With PET-OMat-S (machine-learned potential), we obtain for the potassium lead copper bromide K₂PbCuBr₆ (space group #225) a Voigt–Reuss–Hill shear modulus of 5.65 GPa, a VRH Young's modulus of 15.76 GPa, an elastic constant C11 of 34.54 GPa, an elastic constant C12 of 20.37 GPa, an elastic constant C44 of 4.85 GPa and an isotropic Poisson ratio (VRH) of 0.395.
Calculations on vacancy-ordered double perovskite rubidium hexachlorotitanate(IV) (space group #225) with r2SCAN meta-GGA yield a Voigt–Reuss–Hill shear modulus of 8.35 GPa, a VRH Young's modulus of 21.24 GPa, an elastic constant C11 of 23.20 GPa, an elastic constant C12 of 11.68 GPa and an elastic constant C44 of 10.71 GPa.
Calculations on InH2F (space group P4/mmm) with PET-MAD-S 1.6 (machine-learned potential) yield a Voigt–Reuss–Hill shear modulus of 27.24 GPa, a VRH Young's modulus of 71.60 GPa, an elastic constant C11 of 132.4 GPa, an elastic constant C12 of 20.95 GPa, an elastic constant C13 of 8.84 GPa and an elastic constant C33 of 256.3 GPa.
With DFT (PBE), we obtain for the sodium lanthanum tin oxide NaLaSn₂O₆ (space group #123) a Voigt–Reuss–Hill shear modulus of 74.81 GPa, a VRH Young's modulus of 191.5 GPa, an elastic constant C11 of 272.7 GPa, an elastic constant C12 of 67.80 GPa and an elastic constant C13 of 88.84 GPa.
With PET-OMat-S (machine-learned potential), we obtain for the hafnium zirconium nitride Hf₃ZrN₂ (space group #38) a Voigt–Reuss–Hill shear modulus of 96.73 GPa, a VRH Young's modulus of 246.8 GPa, an isotropic Poisson ratio (VRH) of 0.276, a longitudinal wave velocity of the polycrystalline aggregate of 5.200 km s⁻¹, a speed of sound (shear waves, polycrystal) of 2.894 km s⁻¹ and a Debye temperature from elastic constants of 383.3 K.
Calculations on ZrFeP (space group P-62m) with SevenNet-l3i5 (machine-learned potential) yield a Voigt–Reuss–Hill shear modulus of 66.11 GPa, a VRH Young's modulus of 180.4 GPa, an elastic constant C11 of 273.8 GPa, an elastic constant C12 of 170.5 GPa, an elastic constant C13 of 203.4 GPa and an elastic constant C33 of 310.6 GPa.
With PET-OMat-S (machine-learned potential), we obtain for RuCoNiAl₆ intermetallic (space group #164) (P-3m1 order with 33% unlike pairs) a Voigt–Reuss–Hill shear modulus of 39.12 GPa, a VRH Young's modulus of 105.4 GPa, a highest Γ-point phonon frequency of the simulation cell of 311.3 cm⁻¹ and a relative energy vs. P3m1 ordering of -0.056 meV/atom.
With MACE-MPA-0 (machine-learned potential), we obtain for AlScSi₂O₇ (space group #5) a Voigt–Reuss–Hill shear modulus of 73.67 GPa, a VRH Young's modulus of 192.7 GPa, an isotropic Poisson ratio (VRH) of 0.308, a longitudinal wave velocity of the polycrystalline aggregate of 8.870 km s⁻¹, a speed of sound (shear waves, polycrystal) of 4.676 km s⁻¹ and a Debye temperature from elastic constants of 705.1 K.
With Stillinger-Weber (force field), we obtain for the cadmium mercury sulfide CdHg₄S₅ (space group #119) a Voigt–Reuss–Hill shear modulus of 27.25 GPa, a VRH Young's modulus of 71.99 GPa, an elastic constant C11 of 106.4 GPa, an elastic constant C12 of 40.93 GPa, an elastic constant C13 of 53.18 GPa and an elastic constant C33 of 95.55 GPa.
Calculations on the cobalt tantalum zirconium silicide Co₄TaZrSi₄ (space group #12) with MACE-MPA-0 (machine-learned potential) yield a Voigt–Reuss–Hill shear modulus of 113.0 GPa, a VRH Young's modulus of 286.9 GPa, an isotropic Poisson ratio (VRH) of 0.270, a longitudinal wave velocity of the polycrystalline aggregate of 6.718 km s⁻¹, a speed of sound (shear waves, polycrystal) of 3.773 km s⁻¹ and a Debye temperature from elastic constants of 531.9 K.
With SevenNet-l3i5 (machine-learned potential), we obtain for Ag₂NaPS₄ (space group #121) a Voigt–Reuss–Hill shear modulus of 9.13 GPa, a VRH Young's modulus of 25.34 GPa, an elastic constant C11 of 51.60 GPa, an elastic constant C12 of 34.28 GPa, an elastic constant C13 of 34.26 GPa and an elastic constant C33 of 37.76 GPa.
Calculations on wurtzite magnesium monosulfide with DFT (PBE) yield a Voigt–Reuss–Hill shear modulus of 19.56 GPa, a VRH Young's modulus of 52.54 GPa, an elastic constant C11 of 84.67 GPa, an elastic constant C12 of 46.39 GPa and an elastic constant C13 of 39.89 GPa.
With EAM (force field), we obtain for W (space group Im-3m) a Voigt–Reuss–Hill shear modulus of 158.5 GPa, a VRH Young's modulus of 405.9 GPa, an elastic constant C11 of 514.8 GPa, an elastic constant C12 of 204.7 GPa, an elastic constant C44 of 160.9 GPa and an isotropic Poisson ratio (VRH) of 0.280. In experiments on W (Im-3m), the shear modulus is 150 GPa (soft), the Young's modulus is 400 GPa (wire), the C11 is 523 GPa (single crystal, 293 K), the C12 is 198 GPa (cubic, single crystal, 293 K), the C44 is 160.8 GPa (295 K, ultrasonic interferometry) and the Poisson's ratio is 0.281 (295 K, from ultrasonic elastic constants).
Calculations on the rubidium bismuth fluoride RbBiF₄ (space group #166) with SevenNet-l3i5 (machine-learned potential) yield a Voigt–Reuss–Hill shear modulus of 18.38 GPa, a VRH Young's modulus of 48.16 GPa, an elastic constant C11 of 73.30 GPa, an elastic constant C12 of 42.85 GPa, an elastic constant C13 of 22.83 GPa and an elastic constant C33 of 62.50 GPa.
With CHGNet 0.3.0 (machine-learned potential), we obtain for gallium monoarsenide (space group #194) a Voigt–Reuss–Hill shear modulus of 5.85 GPa, a VRH Young's modulus of 16.74 GPa, a total energy per atom referenced to the zinc-blende (B3) structure of 204.6 meV/atom, an isotropic Poisson ratio (VRH) of 0.431, a longitudinal wave velocity of the polycrystalline aggregate of 2.862 km s⁻¹ and a speed of sound (shear waves, polycrystal) of 0.995 km s⁻¹. Experimentally, GaAs (F-43m) has a shear modulus of 46.6 GPa, a Young's modulus of 117 GPa, a Poisson's ratio of 0.25 and a transverse speed of sound of 3.35 km/s (single crystal, 300 K, piezoelectrically active shear mode). Experimentally, GaAs (cubic, F-43m) has a longitudinal speed of sound of 5.2 km/s.
Calculations on the tin silicide SnSi₇ (space group #6) (on the lattice of GeSi7) with PET-OMat-S (machine-learned potential) yield a Voigt–Reuss–Hill shear modulus of 50.72 GPa and a VRH Young's modulus of 130.1 GPa.
Calculations on NaIO2Cl2 (space group Cmcm) with SevenNet-0 (machine-learned potential) yield a Voigt–Reuss–Hill shear modulus of 5.95 GPa, a VRH Young's modulus of 15.17 GPa, an isotropic Poisson ratio (VRH) of 0.274, a longitudinal wave velocity of the polycrystalline aggregate of 2.532 km s⁻¹, a speed of sound (shear waves, polycrystal) of 1.413 km s⁻¹ and a Debye temperature from elastic constants of 163.6 K.
With DFT (PBE), we obtain for MgZnO2 (space group P3m1) a Voigt–Reuss–Hill shear modulus of 44.49 GPa, a VRH Young's modulus of 118.9 GPa and a relative energy vs. the Pmc21 polymorph of 2.28 meV/atom.
With SevenNet-0 (machine-learned potential), we obtain for GaInBAs₃ (space group #156) a Voigt–Reuss–Hill shear modulus of 21.88 GPa, a VRH Young's modulus of 58.67 GPa, an elastic constant C11 of 88.16 GPa, an elastic constant C12 of 42.88 GPa, an elastic constant C13 of 44.25 GPa and an elastic constant C33 of 120.0 GPa.
With SevenNet-0 (machine-learned potential), we obtain for the lanthanum scandium copper oxide LaScCu₂O₄ (space group #12) a Voigt–Reuss–Hill shear modulus of 26.94 GPa, a VRH Young's modulus of 74.46 GPa, an isotropic Poisson ratio (VRH) of 0.382, a longitudinal wave velocity of the polycrystalline aggregate of 5.320 km s⁻¹, a speed of sound (shear waves, polycrystal) of 2.326 km s⁻¹ and a Debye temperature from elastic constants of 312.8 K.
Calculations on GaScAlN3 (space group I4mm) with PET-OMat-S (machine-learned potential) yield a Voigt–Reuss–Hill shear modulus of 141.7 GPa, a VRH Young's modulus of 346.9 GPa, an elastic constant C11 of 418.5 GPa, an elastic constant C12 of 40.01 GPa, an elastic constant C13 of 156.9 GPa and an elastic constant C33 of 344.6 GPa.
With r2SCAN meta-GGA, we obtain for B1 magnesium selenide a Voigt–Reuss–Hill shear modulus of 46.93 GPa, a VRH Young's modulus of 114.2 GPa, an elastic constant C11 of 126.0 GPa, an elastic constant C12 of 37.66 GPa and an elastic constant C44 of 48.86 GPa.
With DFT (PBEsol), we obtain for wurtzite MgTe (space group P63mc) a Voigt–Reuss–Hill shear modulus of 11.11 GPa, a VRH Young's modulus of 30.26 GPa, an elastic constant C11 of 52.52 GPa, an elastic constant C12 of 30.88 GPa and an elastic constant C13 of 26.46 GPa.
Calculations on Ni₃Pd intermetallic (space group #25) with PET-OMat-S (machine-learned potential) yield a Voigt–Reuss–Hill shear modulus of 62.37 GPa, a VRH Young's modulus of 168.4 GPa, an isotropic Poisson ratio (VRH) of 0.350, a longitudinal wave velocity of the polycrystalline aggregate of 5.280 km s⁻¹, a speed of sound (shear waves, polycrystal) of 2.535 km s⁻¹ and a Debye temperature from elastic constants of 369.8 K.
Calculations on In₂PSb (space group #31) with PET-MAD-S 1.6 (machine-learned potential) yield a Voigt–Reuss–Hill shear modulus of 24.86 GPa and a VRH Young's modulus of 64.32 GPa.
Calculations on zinc-blende GaSb (space group F-43m) with DFT-LDA yield a Voigt–Reuss–Hill shear modulus of 34.45 GPa, a VRH Young's modulus of 85.65 GPa, an elastic constant C11 of 88.18 GPa, an elastic constant C12 of 39.27 GPa, an elastic constant C44 of 43.34 GPa and an isotropic Poisson ratio (VRH) of 0.243. Measurements on it find a shear modulus of 34 GPa (polycrystal, 298 K), a Young's modulus of 88 GPa (zincblende, isotropic polycrystal average), a C11 of 88.87 GPa (single crystal, 293 K, ultrasonic), a C12 of 40.4 GPa (ZnS type, single crystal, adiabatic), a C44 of 43.2 GPa (ZnS type, single crystal, adiabatic) and a Poisson's ratio of 0.3 (sphalerite).
With MACE-MPA-0+D3(BJ) (machine-learned potential), we obtain for MoWS₂Se₂ (space group #187) a Voigt–Reuss–Hill shear modulus of 35.64 GPa, a VRH Young's modulus of 87.70 GPa, an elastic constant C11 of 215.2 GPa, an elastic constant C12 of 45.14 GPa, an elastic constant C13 of 13.95 GPa and an elastic constant C33 of 46.23 GPa.
Calculations on Ba2TiMnO6 (space group Fm-3m) with SevenNet-0 (machine-learned potential) (remark: not the ground state) yield a Voigt–Reuss–Hill shear modulus of 75.97 GPa, a VRH Young's modulus of 187.8 GPa, an elastic constant C11 of 191.8 GPa, an elastic constant C12 of 81.90 GPa, an elastic constant C44 of 94.40 GPa and an isotropic Poisson ratio (VRH) of 0.236.
Calculations on PbMgSeTe (space group R3m) with PET-MAD-S 1.6 (machine-learned potential) yield a Voigt–Reuss–Hill shear modulus of 23.94 GPa, a VRH Young's modulus of 61.27 GPa, an elastic constant C11 of 77.75 GPa, an elastic constant C12 of 31.92 GPa, an elastic constant C13 of 31.22 GPa and an elastic constant C33 of 73.38 GPa.
Calculations on SiSn (space group #51) with PET-OMAD-S (machine-learned potential) yield a Voigt–Reuss–Hill shear modulus of 25.03 GPa, a VRH Young's modulus of 65.69 GPa, an isotropic Poisson ratio (VRH) of 0.312, an estimated Vickers hardness (empirical correlation) of 3.780 GPa, a longitudinal wave velocity of the polycrystalline aggregate of 4.476 km s⁻¹ and a speed of sound (shear waves, polycrystal) of 2.339 km s⁻¹.
With PET-MAD-S 1.6 (machine-learned potential), we obtain for Sn5Ge2Si5 (space group Pmm2) a Voigt–Reuss–Hill shear modulus of 32.21 GPa, a VRH Young's modulus of 81.89 GPa, an isotropic Poisson ratio (VRH) of 0.271, an estimated Vickers hardness (empirical correlation) of 4.863 GPa, a longitudinal wave velocity of the polycrystalline aggregate of 4.720 km s⁻¹ and a speed of sound (shear waves, polycrystal) of 2.644 km s⁻¹.
Calculations on the iridium nickel silicide Ir₂NiSi₆ (space group #139) with PET-OMat-S (machine-learned potential) yield a Voigt–Reuss–Hill shear modulus of 36.39 GPa, a VRH Young's modulus of 101.8 GPa, an elastic constant C11 of 216.3 GPa, an elastic constant C12 of 117.7 GPa, an elastic constant C13 of 158.0 GPa and an elastic constant C33 of 215.1 GPa.